- trigonal NaScSe₂ (P-3m1, #164): DD-PBE0 calculated Eg^dir 2.837 eV
- tetragonal InAl₂As₃ (I-4m2, #119): LDA calculated Eg^dir 1.004 eV
- LiSbF6 (Fm-3m): PBE0 calculated Eg^dir 8.247 eV
- tetragonal MgCdSi₂As₄ (I-4, #82): PBE0-1/3 calculated Eg^dir 2.966 eV
- delafossite AgInO₂: DSH calculated Eg^dir 3.297 eV [experimental value: smallest direct gap 3.0 eV (3-layer polytype, powder, diffuse reflectance)]
- orthorhombic YTeBr (Pmmn, #59), +2% biaxial strain in the (001) plane: HSE06+D3 calculated Eg^dir 2.410 eV, strain energy 7.048 meV per atom, mean in-plane stress σ∥ (positive = tensile) 1.568 GPa
- orthorhombic RbTe (Pbam, #55), on the lattice of CsTe: HSE calculated Eg^dir 1.644 eV
- triclinic CuAg₃Si₂Se₆ (P1, #1), at 0.5 GPa: LDA calculated Eg^dir 0.590 eV
- trigonal InGaAlP₃ (P3m1, #156), +1.5% biaxial strain in the (0001) plane: WC calculated Eg^dir 0.921 eV
- 1T-HfS₂, at 2 GPa: GW (G0W0 from PBE) calculated Eg^dir 2.816 eV
- NbRhSn half-Heusler, -0.75% uniaxial strain along [111]: GGA-PBEsol calculated Eg^dir 0.876 eV
- tetragonal ordered Ca₀.₂₅Sr₀.₇₅S (P4/mmm, #123), +1.5% biaxial strain in the (100) plane: vdW-DF-cx calculated Eg^dir 2.405 eV